First-principles data

GGA-PBE gives CdSiO3 (C2/m) (-3% biaxial strain in the (100) plane) a conduction-band effective mass of 0.39 mₑ.
GGA-PBEsol predicts that layered perovskite Sr2MoO4 (+1.2% uniaxial strain parallel to [100]) has a calculated VBM–CBM gap of 0.00 eV. Measurements on unstrained Sr2MoO4 (I4/mmm) find a band gap of 0 eV (a metal, no gap).
GGA-PBE predicts that a nanosheet of Re2 S3 Se1 has a mean distance to the closest neighbouring atom of 2.419 angstrom, a vertical distance between the top and bottom atoms of 3.405 angstrom, a lattice parameter along the a axis of 3.072 angstrom, a unit-cell parameter b of 5.775 angstrom and a mean distance between the rhenium site and the 6 closest atoms of 2.452 angstrom.
GGA-PBEsol predicts that Al4 Ga1 In1 N6 (P3m1) ((0001) plane strained biaxially by +1.5%, remaining dimensions unchanged) has a hole effective mass m_h* harmonically averaged over directions of 0.764 mₑ, a ΔE vs. the undeformed cell of 6.753 meV per atom and a mean biaxial stress (tension positive) of 6.322 GPa.